## Fe4Co3Ni in Cmmm, -1.5% (001) biaxial strain, out-of-plane dimension fixed
WC results
D(E) averaged from about 0.2 eV below to about 0.2 eV above EF: 1.007 states/eV per atom
spin polarization near EF: -71.59 %
highest spin magnetic moment among all atomic sites: 2.646 μ_B

## ordered Mg0.5Hg0.5S in P4/mmm
DFT-PBEsol results
bulk modulus K: 81 GPa

## T′-phase lanthanum cuprate, +3.6% axial strain in the [110] direction
DFT-PBEsol results
average volume per atom: 14.3 Å^3/atom
observed: unstrained La2CuO4 (Cmce): volume 13.58 Å³/atom (diffraction)

## GeSi2 in Imma, at 6 GPa
DFT-PBEsol results
unit-cell parameter a: 3.823 Å
length of lattice vector b: 11.47 Å
lattice parameter c: 5.403 Å
ρ: 3.611 g/cm^3
mean nearest-neighbour distance: 2.325 Å
min. Si–1NN distance: 2.308 Å